MS2 predicts that HgMgSe2 (Pmc21, No. 26) has an atomic volume of 28 A^3/atom.

r²SCAN predicts that FePt4Ni4 (I4/mmm) has an atomic volume of 13 A^3/atom.

r²SCAN predicts that VWPt2 (Cmmm, No. 65) has an atomic volume of 15 A^3/atom.

PBEsol predicts that hexagonal TiB2 (+2.4% biaxial strain in the (10-10) plane) has an atomic volume of 9 A^3/atom. Experiment gives unstrained TiB2 (P6/mmm) a volume of 8.55 Å³/atom (diffraction).

MACE-MPA-0 (machine-learned potential) predicts that MgPb2SnSeS3 (Pm, No. 6) has an atomic volume of 26 A^3/atom.

HSEsol gives HfZr2TiN2 (Pm, No. 6) an atomic volume of 15 A^3/atom.

PET-MAD-S 1.6 (machine-learned potential) predicts that In4NPAs2 (P-42m, No. 111) has an atomic volume of 24 A^3/atom.

PBEsol predicts that CaZr2TeO8 (Cmmm) (+3% biaxial strain in the (001) plane) has an atomic volume of 13 A^3/atom.